Computed values

crystal	space group	case	measured	functional	remark	result
CuMg2InS4	I-42m	-	-	r2SCAN+rVV10	-	net magnetic moment μ 0.0 μB per atom
OsPdAl2	P4/mmm	-	-	r²SCAN	-	V/N 14 Å³ per atom
Bi2(SeO3)2(SeO4)	C2/c	point defect Pb_Bi	-	derived from HSE06, and from the study of a defect (r2SCAN, against HSE06's band edges, with one trapped carrier's self-interaction removed)	-	energy separation between the dopant's acceptor level and the closer band edge 1.22 eV
BaCdS2	Pnma	-	-	HSEsol	-	calculated Eg (direct) 2.80 eV; ρ 4.96 g/cm^3; energy relative to the most stable decomposition products 21 meV atom⁻¹
MgTlAs	P4/nmm	-	-	optB86b-vdW	with spin-orbit coupling	energy relative to the most stable decomposition products 55 meV atom⁻¹
n = 3 Ruddlesden–Popper Sr4Ti3O10	-	-	electronic permittivity 4.7 (powder, infrared reflectivity fit)	r²SCAN	-	ε_inf 5.09; lowest zone-centre optical mode frequency 51 cm-1; highest Γ-point phonon frequency including LO–TO splitting 751 cm-1
V5Ge	Cmmm	-	-	LDA	-	G 67 GPa; E 183 GPa
YTiSi	P4/nmm	-	-	r2SCAN+rVV10	-	net magnetic moment μ 0.1 μB per atom